Calculated properties

Ni2La3Si3 (Cmcm), (110) facet, 7.6 Å thick
functional: r2SCAN meta-GGA
γ_surf: 1.29 J/m²

Sb2S3, isolated sheet
functional: DFT (PBEsol)
me*: 0.20 m_e

Al2CaO4 (P21/m), Pt replacing Al (site 2 of 2), Pt doping level: 12.5%
functional: EV93
cell spin magnetic moment: 0.999 Bohr magnetons
largest single-site spin moment (m_max): 0.593 Bohr magnetons

Ba3ScZr2O9 (P-3m1), Ca substituting for Ba (site 2 of 2), 1 in 6
functional: rev-vdW-DF2
density of states within about 0.4 eV of the Fermi energy: 0.656 states/eV per atom

CdHgTe2 (P3m1), (11-20) surface, 4.6 Å film
functional: r2SCAN+rVV10
remark: doubtful: it includes the strain energy of another functional's geometry
γ_surf: 0.25 J/m²

Cu3HgAg3Pt (Pmmm)
functional: DFT (PBEsol)
volume: 14.9 Å³/atom

Sn5Ge3Si4 (P1), neutral Si vacancy (next to 2 Si and 2 Sn), 24-atom cell, from the pure elements
functional: LAK
remark: doubtful
formation enthalpy: 1.84 eV

OsCs2Cl5Br (I4mm), (100) facet, 7.3 Å thick
functional: HSE06 hybrid DFT
largest single-site spin moment (m_max): 1.407 Bohr magnetons

Al2La3O7 (I4/mmm), Pb replacing Al, 1 out of 8
functional: r2SCAN+rVV10
ΔE_sub: 7.69 eV

Hf5ZrS3 (R3)
functional: DFT (PBEsol)
volume: 18.9 Å³/atom

Al3ErC3 (P63/mmc)
functional: HSEsol
density of states within about 0.4 eV of the Fermi energy: 0.007 states/eV per atom
largest single-site spin moment (m_max): 2.992 Bohr magnetons

hematite (Fe2O3), (11-20) facet, 9.4 Å thick
functional: HSE06 hybrid DFT
ionization energy: 6.04 eV
measured: Fe2O3 (hematite (alpha, corundum type), R-3c): ionisation energy = 6.6 eV (film, photoelectron spectroscopy)

IrTi (Cmcm), (010) facet, 8.2 Å thick
functional: DFT (PBEsol)
remark: doubtful: the cells may differ in a second way, such as a distortion that only some of them made, so their differences needn't come from the stated change
γ_surf: 2.62 J/m²

NiPd3 (P63/mmc)
functional: r2SCAN meta-GGA
lattice parameter along the a axis: 5.453 angstrom
cell parameter along the c axis: 4.383 angstrom
crystallographic density Dx: 11.12 g/cm^3
mean nearest-neighbor separation: 2.676 angstrom
separation of the closest pair of atoms: 2.675 angstrom

Ga4YLaCa2Si4 (C2/m)
functional: r2SCAN+SOC
density of states within about 0.4 eV of the Fermi energy: 0.336 states/eV per atom

PbF3, thin (001)-oriented layer, slab thickness of about 9 Å
functional: HISS
calculated electronic band gap: 4.07 eV

beta-TeO3, Au replacing Te, Au doping level: 25%
functional: r2SCAN meta-GGA
cell spin magnetic moment: 1 Bohr magnetons
largest single-site spin moment (m_max): 0.125 Bohr magnetons

BiLaO3 (R-3), neutral Bi-on-La antisite defect, 30-atom host supercell
functional: r2SCAN meta-GGA
average outward displacement of the defect's nearest neighbors: -0.031 angstrom
greatest distance moved by any host atom: 0.114 angstrom

Cs3ClBr2 (P-3m1), neutral Cs-site vacancy (next to 3 Br and 3 Cl), supercell size: 24 atoms, reference: pure elements
functional: SOGGA
remark: doubtful: it includes the strain energy of another functional's geometry
formation enthalpy: 4.86 eV

Co8MoTaTi2 (Pmm2)
functional: r2SCAN meta-GGA
density of states within about 0.4 eV of the Fermi energy: 1.049 states/eV per atom
electron spin polarization in an energy window around EF: -17.82 %
largest single-site spin moment (m_max): 1.508 Bohr magnetons

HgYb (Pm-3m), Sc replacing Yb, 1 out of 16
functional: DFT (PBEsol)
remark: doubtful
ΔE_sub: 0.32 eV

Ba6SSe5 (C2/m), Sb replacing Se (site 2 of 3), 1 out of 20
functional: DFT (PBEsol)
cell spin magnetic moment: 1 Bohr magnetons
largest single-site spin moment (m_max): 0.531 Bohr magnetons

Sn6V6Hf (P6/mmm), (10-11) facet, 4.1 Å thick
functional: r2SCAN meta-GGA
γ_surf: 1.37 J/m²

Ga2InAu4, thin (10-11)-oriented layer, ≈11-Å-thick layer with the outermost Ga substituted by Sn, indices in the ordered crystal's lattice basis
functional: HSE06 hybrid DFT
E_vac − EF: 4.52 eV